Computed values

Co2Ge3Se3 in R-3 by HSE06 => calculated band-gap energy 1.15 eV
SiSe2 in P42/nmc by HSE06+D3 => calculated band-gap energy 1.80 eV [experiment: SiSe2 (phase not stated): band gap 2.4 eV]
Ag16Si7CS24 in P1 by r2SCANh => calculated band-gap energy 2.42 eV
SrPbTi2O6 in Amm2 by an optimally tuned hybrid with spin-orbit coupling => calculated band-gap energy 3.17 eV [experiment: Pb0.5Sr0.5TiO3 (alloy): optical gap 3.55 eV (film)]
CaBiCrO5 in Pbca by HSE06 => calculated band-gap energy 2.14 eV
Na2In2SiS6 in Cc by HSE06 => calculated band-gap energy 3.46 eV [experiment: band gap 3.27 eV (monoclinic)]
Mg3Sb2 in P-3m1 by DD-r2SCANH with spin-orbit coupling => calculated band-gap energy 0.78 eV [experiment: band gap 0.82 eV (α, 298 K)]
rhombohedral Al4C3, start: r²SCAN by GW (G0W0@r2SCAN) => calculated band-gap energy 2.41 eV [experiment: band gap 2.3 eV (single crystal, optical absorption)]
β-ZnP2 by DD-r2SCANH with spin-orbit coupling => calculated band-gap energy 1.50 eV [experiment: band gap 1.6 eV (beta, monoclinic, exciton optical spectroscopy)]
HfZrO4 in P21/c by HSE06 => calculated band-gap energy 5.41 eV
In3AsTe3 in Cm by HSE06 => calculated band-gap energy 0.45 eV
Ba3InAs3 in Pnma by HSE06 => calculated band-gap energy 1.05 eV
Cd2SeS in Pna21 by HSE06 => calculated band-gap energy 1.84 eV
TlThF5 in P21/c by HSE06 => calculated band-gap energy 5.88 eV
Mg2V4O9 in C2/c by HSE06 => calculated band-gap energy 1.10 eV
LaAg2Bi2 in Cmcm by HSE06 with spin-orbit coupling => calculated band-gap energy 0.00 eV
La2B4O9 in P-1 by HSE06 => calculated band-gap energy 6.89 eV
CaTiF5 in C2/c by HSE06 => calculated band-gap energy 3.33 eV
Li3NdTe3 in R-3 by HSE06 (remark: 4f levels left out) => calculated band-gap energy 2.35 eV
BaHgHf7O16 in R3 by r2SCAN0 => calculated band-gap energy 4.70 eV
AlTe in P-3m1 by HSE06 => calculated band-gap energy 1.50 eV
Zn2SnGeAs4 in I-4 by HSE06 => calculated band-gap energy 0.83 eV
Cs2CdTe2 in Ibam by DD-RSH-CAM with spin-orbit coupling => calculated band-gap energy 3.43 eV
PrLu8Y7O16(O2)8 in Cm by HSE06 (remark: 4f levels left out) => calculated band-gap energy 5.72 eV